DFT results

With DFT (r2SCAN), we obtain for MgV2O4 [I41/amd] an atomic volume of 10.6 Å³ per atom. Experimentally, MgV2O4 (Fd-3m) has a volume of 10.66 Å³/atom (diffraction).

With r²SCAN+U, we obtain for MoCu2O4 [No. 70] an atomic volume of 16.2 Å³ per atom.

With DFT (r2SCAN), we obtain for Tm2Ba3O6 [No. 139] an atomic volume of 18.1 Å³ per atom.

Calculations on GaPd2Sm [No. 62] with DFT (r2SCAN) yield an atomic volume of 18.8 Å³ per atom.

With HSE06+D3, we obtain for beta-GaSe [P63/mmc] an atomic volume of 23.7 Å³ per atom. In experiments on it, the volume is 24.13 Å³/atom (diffraction).

With r²SCAN+rVV10, we obtain for Al4ZnAs4Se [No. 160] an atomic volume of 22.7 Å³ per atom.

Calculations on In2AgTe4 [No. 166] (non-spin-polarized) with r²SCAN+rVV10 yield an atomic volume of 28.3 Å³ per atom.

Calculations on GaZn3TlO6 [No. 160] with DFT (r2SCAN) yield an atomic volume of 12.1 Å³ per atom.

With r²SCAN+rVV10, we obtain for Sc2SeS2 [No. 70] an atomic volume of 22.0 Å³ per atom.

Calculations on W2Zn2Li2O9 [No. 165] with hybrid DFT (HSE06) yield an atomic volume of 10.9 Å³ per atom.

With DFT (r2SCAN), we obtain for NaOCN [No. 160] an atomic volume of 13.8 Å³ per atom. In the lab, it shows a volume of 13.93 Å³/atom (diffraction).

Calculations on TaPt4 [I4/m] with r²SCAN+rVV10 yield an atomic volume of 15.4 Å³ per atom.

With r²SCAN+rVV10, we obtain for SnBi2Te4 [No. 166] an atomic volume of 33.9 Å³ per atom.

Calculations on CsSbSe2 [P-1] with r²SCAN+rVV10 yield an atomic volume of 35.5 Å³ per atom. As measured, CsSbSe2 (P21/c) has a volume of 35.65 Å³/atom (diffraction).

Calculations on tetragonal InLiO2 with DFT (r2SCAN) yield an atomic volume of 10.9 Å³ per atom.

With r²SCAN+rVV10, we obtain for InAgTeSe [No. 24] an atomic volume of 30.4 Å³ per atom.